Calculated properties

cubic BeAl₂S₄ (beryllium aluminum sulfide) (Fd3̄m, no. 227) by the RPA on two polymorphs (on PBEsol's orbitals) -> energy above the other structure by the RPA 12 meV per atom
tetragonal CoF₄ (cobalt fluoride) (I4/mmm, no. 139) by r2SCAN+U (remark: the magnetic order is undecided) -> largest atomic moment 2.37 μB, magnetisation 0.00 T, size of the spin polarisation at Fermi level 0.0 %, lead of parallel spins over the best other order -1.2 meV per magnetic atom
BiPO4 (P21/m) by DFT (PBE) -> formation energy -1.92 eV per atom; vs expt.: BiPO4 (monoclinic, P21/c): formation enthalpy = -1173 kJ/mol
monoclinic NaMn₃O₆ (sodium manganese oxide) (P2₁/m, no. 11) by r2SCAN+U -> formation energy -1.90 eV per atom
tetragonal Mo₂MnB₂ (molybdenum manganese boride) (P4/mbm, no. 127) by DFT (r2SCAN) -> magnetic moment 0.00 μB per atom
orthorhombic MnSmO₃ by r2SCAN+U fit to orders, Monte Carlo -> Curie temperature by the fit to orders 131 K
hexagonal Rb₃Ba₂BiI₄ (rubidium barium bismuth iodide) (P6₃/mmc, no. 194) by DFT (r2SCAN) -> energy above competing phases 25 meV/atom
scheelite-type ReCsO₄ by DFT (r2SCAN) -> magnetic moment 0.00 μB per atom
beta-SbO₂ (C2/c, no. 15) by r2SCAN+D3 -> formation energy -1.54 eV per atom; vs expt.: Sb2O4 (phase not stated): formation enthalpy = -907.5 kJ/mol (298 K)
Ta3Fe3BP2 (P-62m) by DFT (r2SCAN) -> formation energy -0.59 eV per atom
orthorhombic Rb₅SbO₄F₂ (Amm2, no. 38) by r2SCAN+rVV10 -> shear modulus 10 GPa, Young's modulus 27 GPa
orthorhombic ScSbSe₃ (Pnma, no. 62) by r2SCAN+rVV10 -> calculated band gap 1.27 eV
trigonal GaSrGeH (P3m1, no. 156) by r2SCANh -> calculated band gap 1.21 eV
tetragonal Ca₃CoO₅ (calcium cobalt oxide) (P4/ncc, no. 130) by r2SCAN+U -> largest atomic moment 2.97 μB, magnetisation 0.00 T, lead of parallel spins over the best other order -10 meV per magnetic atom
Ba3MnFe2O9 (P-6m2) by DFT (r2SCAN) -> calculated band gap 1.27 eV
BaB2O4 (Aea2) by hybrid DFT (HSE06) -> calculated band gap 6.48 eV; vs expt.: BaB2O4 (β, R3c): band gap = 6.2 eV (single crystal, 298 K, direct)
LiEuF3 (R-3c) by r2SCAN+rVV10 -> volume 11.2 Å³ per atom
CsPbSb (Imm2) by hybrid DFT (HSE06) -> calculated band gap 0.89 eV
monoclinic Mg₂P₂O₇·2H₂O (C2, no. 5) by DFT (r2SCAN) -> volume 9.1 Å³ per atom
cubic CsCoCl₃ (cesium cobalt chloride) (Pm3̄m, no. 221) by r2SCAN+U+rVV10 fit to orders, mean field -> mean-field Néel temperature by the fit to orders 254 K
c-Zr₃N₄ (I4̄3d, no. 220) by DFT (PBE) -> volume 11.2 Å³ per atom; vs expt.: volume = 10.94 Å³/atom (diffraction)
RbAu3Tl (Cmcm) by DFT (r2SCAN) -> formation energy -0.10 eV per atom
orthorhombic intermetallic LaRhIn₂ (Cmcm, no. 63) by DFT (r2SCAN) -> volume 23.2 Å³ per atom; vs expt.: volume = 22.85 Å³/atom (diffraction)
monoclinic Ca₂CrRuO₆ (calcium chromium ruthenium oxide) (P2₁/c, no. 14) by DFT (r2SCAN) -> formation energy -2.40 eV per atom